First-principles data

Within GGA-PBEsol, PbSi<sub>3</sub>C<sub>4</sub> in P3m1 is found to have an atomic volume of 12.1 Å3/atom.
Hf<sub>10</sub>CoSb<sub>5</sub> in I422 was studied in GGA-PBE, where its atomic volume equals 20.9 Å3/atom.
Ca<sub>3</sub>Ag<sub>3</sub>SbPAs in P-6 was studied in rSCAN, where its atomic volume equals 22.0 Å3/atom.
SrMgF4 in Cmc21 (+1% biaxial strain in the (001) plane) was studied in CHGNet 0.3.0 (machine-learned potential), where its atomic volume equals 14.1 Å3/atom. In the lab, unstrained SrMgF4 (P21) shows a volume of 13.31 Å³/atom (298 K, diffraction).
Within EAM (force field), L10 AuAg in P4/mmm (uniaxial [100] strain of -3%) is found to have an atomic volume of 16.7 Å3/atom.
orthorhombic tridymite (SiO<sub>2</sub>) in C222<sub>1</sub> (uniaxial [010] strain of +1.5%) was studied in MACE-MPA-0 (machine-learned potential), where its atomic volume equals 16.0 Å3/atom. Measurements on unstrained SiO2 (C2221) find a volume of 15.08 Å³/atom (diffraction).
Within PBE+D3(BJ), HfSSe in P2<sub>1</sub>/m (uniaxial [001] strain of +0.8%) is found to have an atomic volume of 23.1 Å3/atom.
Ga<sub>2</sub>Te<sub>3</sub> in Cc was studied in GGA-PBE, where its atomic volume equals 32.8 Å3/atom.
Within MS2, rock-salt VC in Fm-3m is found to have an atomic volume of 8.9 Å3/atom. Measurements on it find a volume of 9.14 Å³/atom (diffraction).
K<sub>5</sub>AgTe<sub>3</sub> in P-62m was studied in GGA-PBEsol, where its atomic volume equals 42.5 Å3/atom.
luzonite-type In<sub>3</sub>GaAs<sub>4</sub> in P-43m (+1.5% (001) biaxial strain) was studied in GGA-PBEsol, where its atomic volume equals 27.1 Å3/atom.
wurtzite HgSe was studied in GGA-PBEsol (remark: doubtful), where its atomic volume equals 29.0 Å3/atom. Measurements on HgSe (F-43m) find a volume of 28.15 Å³/atom (diffraction).
HfZrSn2S8 in P3m1 was studied in PET-OMAD-S+D3(BJ) (machine-learned potential), where its atomic volume equals 20.9 Å3/atom.
Within r²SCAN, TaGe in F-43m is found to have an atomic volume of 24.6 Å3/atom.
Within PET-OMat-S (machine-learned potential), Fe<sub>5</sub>Pd<sub>2</sub>PtNi<sub>2</sub> in P4mm is found to have an atomic volume of 12.6 Å3/atom.
Within MACE-MPA-0 (machine-learned potential), Sc<sub>2</sub>TaNbO<sub>8</sub> in Immm is found to have an atomic volume of 12.2 Å3/atom.
Within GGA-PBE, Nd<sub>2</sub>NiO<sub>4</sub> in I4/mmm (remark: not the ground state) is found to have an atomic volume of 12.8 Å3/atom. When it is measured, the volume is 12.96 Å³/atom (diffraction).
hexagonal WC was studied in GGA-PBEsol, where its atomic volume equals 10.3 Å3/atom. In the lab, it shows a volume of 10.32 Å³/atom (diffraction).
Within GGA-PBEsol, Al<sub>3</sub>P<sub>2</sub>As in P3m1 is found to have an atomic volume of 21.3 Å3/atom.
SnGe<sub>2</sub>O<sub>6</sub> in C222 was studied in GGA-PBEsol, where its atomic volume equals 18.3 Å3/atom.
Within GGA-PBE, rock-salt YBi in Fm-3m is found to have an atomic volume of 31.7 Å3/atom.
SnGeTe<sub>2</sub> in Pmn2<sub>1</sub> (-1.5% (010) biaxial strain) was studied in rVV10, where its atomic volume equals 31.3 Å3/atom.
Within PET-OMAD-S (machine-learned potential), Ti<sub>2</sub>GeSi<sub>3</sub> in C222 is found to have an atomic volume of 14.2 Å3/atom.
Within r²SCAN, Pb<sub>8</sub>Se<sub>7</sub>Te in C2/m is found to have an atomic volume of 30.1 Å3/atom.
HfTiO4 in I-4m2 was studied in LDA+U, where its atomic volume equals 12.4 Å3/atom.
Within PBE+D3(BJ), Sr<sub>4</sub>GeBr<sub>4</sub> in P-43m is found to have an atomic volume of 40.7 Å3/atom.
Within DFT-LDA, Sc2Ge2S5 in P-3m1 is found to have an atomic volume of 19.4 Å3/atom.
Ba<sub>2</sub>SrCaTi<sub>4</sub>O<sub>12</sub> in I4/mmm was studied in PET-OMAD-S (machine-learned potential), where its atomic volume equals 12.1 Å3/atom.
Within PET-MAD-S 1.6 (machine-learned potential), B2 InY in Pm-3m is found to have an atomic volume of 26.5 Å3/atom. As measured, it has a volume of 27.65 Å³/atom (diffraction).
KTiPBr in R3m was studied in GGA-PBEsol, where its atomic volume equals 23.4 Å3/atom.
Within r²SCAN, GaSc<sub>3</sub>O<sub>6</sub> in R-3 is found to have an atomic volume of 11.6 Å3/atom.
TaNbP<sub>2</sub> in P-3m1 was studied in GGA-PBEsol, where its atomic volume equals 15.6 Å3/atom.